Calculated properties

crystal; space group; system; theory; remark; result; experimental value
tetragonal SrMg3La2; P4/mmm, No. 123; -; sX-LDA; -; mean density of states in a window of roughly ±0.2 eV centred on EF 0.923 states/eV per atom; -
Cd3Hg3S4Te2; P3m1; -; PBEsol; without LO-TO splitting; highest optical phonon frequency at Γ 277 cm-1; -
trigonal ZnHgTe2; P3m1, No. 156; -; PBEsol; -; cell volume per atom 31.1 Å³ per atom; -
tetragonal Sr2SeH2; I4/mmm, No. 139; -; HSE06; -; E_f -1.22 eV atom⁻¹; -
NaNbS2; P-6m2; -; LDA; -; E_f -1.43 eV atom⁻¹; -
cubic CdSe; F-43m, No. 216; under biaxial strain of -3% in the (111) plane; SevenNet-0 (machine-learned potential); -; cell volume per atom 29.0 Å³ per atom; unstrained CdSe (P63mc): volume 28.05 Å³/atom (diffraction)
orthorhombic Ga2Al3P4As; Imm2, No. 44; under 8 GPa; HSE06; without LO-TO splitting; highest optical phonon frequency at Γ 508 cm-1; -
tetragonal CuLa2N2; I4/mmm, No. 139; -; r2SCAN; -; E_f -1.17 eV atom⁻¹; -
monoclinic Ga2O3; -; under biaxial strain of +3% in the (010) plane; HSE06; -; theoretical band gap Eg 3.68 eV; unstrained Ga2O3 (C2/m): band gap 4.8 eV
monoclinic TiTe3; P2_1/m, No. 11; under 4 GPa; r²SCAN-L; -; mean density of states in a window of roughly ±0.2 eV centred on EF 0.350 states/eV per atom; -
monoclinic ScYO4; Cm, No. 8; -; BLYP; -; theoretical direct band gap 3.308 eV; -
rhombohedral MgIn2HfO6; R3, No. 146; -3% axial strain in the [11-20] direction; PBEsol; without LO-TO splitting; highest optical phonon frequency at Γ 664 cm-1; -
rhombohedral V2Se3; R-3c, No. 167; -; r2SCAN; "not the ground state; doubtful"; cell volume per atom 18.5 Å³ per atom; -
orthorhombic V5Ge; Cmmm, No. 65; under 10 GPa; HSE06; -; mean density of states in a window of roughly ±0.2 eV centred on EF 0.497 states/eV per atom; -
fluorite-type LaH2; Fm-3m; +3% biaxial strain in the (110) plane; HISS; -; "mean density of states in a window of roughly ±0.2 eV centred on EF 0.250 states/eV per atom; Fermi-surface average of vF 6.521 10⁵ m/s; strain energy 12.11 meV/atom; average in-plane stress (tensile positive) 4.150 GPa"; -
SiS2F5; C2/m; -; LDA; doubtful: it includes the strain energy of another functional's geometry; E_f -2.25 eV atom⁻¹; -
Nb3W2V; P4/mmm; -; vdW-DF3-opt1; without LO-TO splitting; highest optical phonon frequency at Γ 255 cm-1; -
monoclinic KGaSSe; C2/m, No. 12; -; LDA; -; theoretical direct band gap 1.198 eV; -
SrPd2SiSb; I4mm; -; PBEsol; -; bulk modulus B0 91 GPa; -
ZrTi3S8; R-3m; at 1.5 GPa; HISS; -; cell volume per atom 20.1 Å³ per atom; -
MgHfZrPd; P4mm; -; r²SCAN+SOC; -; cell volume per atom 19.9 Å³ per atom; -
tetragonal RbCsTe; P4/nmm, No. 129; -; SevenNet-0 (machine-learned potential); -; "isotropic shear modulus μ (Hill approximation) 3.72 GPa; E_VRH 9.21 GPa; C11 9.35 GPa; C12 7.09 GPa; C13 1.36 GPa; C33 14.49 GPa"; -
hexagonal W4NiGaC2; P-6m2, No. 187; -; MACE-MPA-0 (machine-learned potential); -; "isotropic shear modulus μ (Hill approximation) 83.95 GPa; E_VRH 227.2 GPa; C11 357.1 GPa; C12 190.9 GPa; C13 224.5 GPa; C33 328.2 GPa"; -
rhombohedral Zn2HfSiO6; R3, No. 146; -; r²SCAN+D3(BJ)-ATM; without LO-TO splitting; highest optical phonon frequency at Γ 814 cm-1; -
hexagonal Cr3N; P6_322, No. 182; under biaxial strain of -4.5% in the (0001) plane; r2SCAN; -; "mean density of states in a window of roughly ±0.2 eV centred on EF 0.844 states/eV per atom; strain energy 68.38 meV/atom; average in-plane stress (tensile positive) -25.82 GPa"; -
cubic Zr2RuRh; Fm-3m, No. 225; -; PBEsol; -; bulk modulus B0 189 GPa; -
tetragonal YTaGe; P4/nmm, No. 129; -; r2SCAN; -; "phonon-limited basal-plane resistivity at 300 K 57.38 micro-ohm cm; e-ph resistivity at 300 K (I ∥ c) 112.9 micro-ohm cm; e-ph coupling constant 0.570; conduction-electron mean free path at 300 K 3.069 nm"; -
trigonal YScAlN3; P3m1, No. 156; under uniaxial strain of +1.6% in the [1-100] direction, other dimensions fixed; HSE06; -; theoretical band gap Eg 1.36 eV; -
NbTiGeSi3; C2; -; PBEsol; -; bulk modulus B0 163 GPa; -
trigonal Ta2Ti4C3N3; P3m1, No. 156; -; HSE06; -; theoretical band gap Eg 0.00 eV; -
monoclinic SrCaY2Au4Zn4; C2/m, No. 12; biaxially strained by +2.4% in the (001) plane, cell otherwise fixed; r2SCAN; doubtful: the average over energy may be far from the value at the Fermi level itself, and can even change the other way; mean density of states in a window of roughly ±0.4 eV centred on EF 0.594 states/eV per atom; -
monoclinic Sc2Ag2AlIn; Pm, No. 6; -; r2SCAN; -; mean nearest-neighbour (NN) distance of aluminum for a coordination number of 3 2.671 Å; -